{"formula": "Co₃Pt₂Ni₄", "case": "film, in (100) orientation,, ca. 11 Å thick, in the ordered crystal's own setting, outermost Ni sites occupied by Fe", "xc": "HSE06", "calculated band gap [eV]": 0.0}
{"formula": "Ti2C", "sg": "Fd-3m", "case": "B substituting for C, 25% B", "xc": "PBEsol", "density of states within about 0.4 eV of the Fermi level [states/eV per atom]": 0.612}
{"formula": "SrPt4B", "sg": "P6/mmm", "xc": "r2SCAN", "density of states within about 0.4 eV of the Fermi level [states/eV per atom]": 0.483}
{"formula": "La₈GeSe₄S₃", "sg": "R3̄m", "case": "neutral Se vacancy (V_Se) (site 1 of 2), 32-atom simulation cell", "xc": "vdW-DF3-opt2", "density of states within about 0.4 eV of the Fermi level [states/eV per atom]": 0.551}
{"formula": "Mg4Zr3TiO12", "sg": "P-1", "xc": "r2SCAN", "formation energy [eV/atom]": -3.3}
{"formula": "PrMnSi", "sg": "P4/nmm", "xc": "HSE06", "density of states within about 0.2 eV of the Fermi level [states/eV per atom]": 0.793, "spin polarisation near the Fermi level [%]": 36.68, "largest spin moment on one atom [μB]": 2.487, "measured": "PrMnSi (Pmmn): ordered moment 2.86 μB (for Mn, 2 K, neutron powder diffraction)"}
{"formula": "Ba₅Bi₂O₂(010) slab", "sg": "C2/m", "case": "11.1 Å thick layer", "xc": "HISS", "ionization potential [eV]": 2.4}
{"formula": "Co3Ni", "sg": "Pm-3m", "case": "(111) surface, 8.0 Å film", "xc": "HSE06", "remark": "doubtful: the cells may be in different spin or electronic states, so their differences needn't come from the stated change", "density of states within about 0.2 eV of the Fermi level [states/eV per atom]": 0.230, "spin polarisation near the Fermi level [%]": 7.74, "largest spin moment on one atom [μB]": 2.188}
{"formula": "CaLaN₄", "sg": "C2", "xc": "LDA", "density of states within about 0.4 eV of the Fermi level [states/eV per atom]": 0.434}
{"formula": "Ti3V", "sg": "Cmcm", "xc": "SCAN+rVV10", "remark": "doubtful: it includes the strain energy of another functional's geometry", "formation energy [eV/atom]": 0.1}
{"formula": "Mn₂FeAl", "sg": "P4mm", "xc": "PBEsol", "remark": "doubtful", "density of states within about 0.4 eV of the Fermi level [states/eV per atom]": 0.929, "spin polarisation near the Fermi level [%]": -0.95, "largest spin moment on one atom [μB]": 1.583}
{"formula": "Y₃RhGa₃Sn₂", "case": "film, in (101̄0) orientation,, ca. 12 Å thick, in the ordered crystal's own setting", "xc": "PBEsol", "work function [eV]": 3.4}